First-principles data

[DFT (PBE)] cubic perovskite HgRbF3: theoretical density = 5.78 g cm⁻³, decomposition energy ΔEd (compound minus competing phases) = -21 meV per atom, atomisation energy per atom = 2.84 eV/atom
[DFT (r2SCAN)] Pt2YLiP2 in P-3m1, #164: K0 = 133 GPa
[r2SCAN0] CsLiWO4 in I-4: net magnetic moment μ = 0.0 μB/atom
[r2SCAN+rVV10] CuRbBr4 in P2_1/c, #14: volume per atom = 31 Å³/atom
[r2SCAN+rVV10] RbCs2Te2 in C2/m, #12: E_form = -1.1 eV/atom
[r2SCAN+rVV10] FeKTe2 in I-42d, #122: theoretical density = 4.26 g cm⁻³, decomposition energy ΔEd (compound minus competing phases) = 84 meV per atom, atomisation energy per atom = 3.23 eV/atom
[DFT (r2SCAN)] BeKH3 in Immm, #71: net magnetic moment μ = 0.0 μB/atom
[PBE with spin-orbit coupling, by independent particles and with the shift to HSE06's gap] HfSn2O6 in Pnnm, gap: HSE06, wavelength: 589, thickness: 500: electronic part of the relative permittivity at the IPA level with spin-orbit effects = 4.03
[DFT (r2SCAN)] InRbO2 in R-3m, #166: K0 = 99 GPa
[DFT (r2SCAN)] CoNiO2 in P4/mmm, #123: theoretical density = 6.71 g cm⁻³, decomposition energy ΔEd (compound minus competing phases) = 74 meV per atom, atomisation energy per atom = 4.88 eV/atom
[r2SCAN+rVV10] BiAg3S3 in P2/c, #13: net magnetic moment μ = 0.0 μB/atom
[DFT (PBE)] Fe3S4 in Fd-3m: largest local moment = 1.88 μB, μ_0M_s = 0.22 T, abs(P(EF)) = 47 %; vs measured: ordered moment 3.25 μB (for Fe, on the octahedral site, the larger of the two, at 10 K, by neutron powder diffraction), saturation moment per atom 0.5343 μB (powder, 5 K, magnetometry)
[DFT (r2SCAN)] Ga6Y in P4/nbm, #125: volume per atom = 19 Å³/atom; vs measured: volume 19.07 Å³/atom (diffraction)
[DFT (r2SCAN)] Ga2Ni in Fm-3m, #225, spin-restricted: theoretical density = 7.39 g cm⁻³, atomisation energy per atom = 3.76 eV/atom, N(EF) = 0.39 per eV per atom
[DFT (r2SCAN)] rubidium dichloroiodide in R-3m, #166: theoretical density = 3.48 g cm⁻³, decomposition energy ΔEd (compound minus competing phases) = -27 meV per atom, atomisation energy per atom = 2.40 eV/atom
[r2SCAN+rVV10] BiCaK in P6_3/mmc, #194: theoretical density = 4.82 g cm⁻³, atomisation energy per atom = 2.72 eV/atom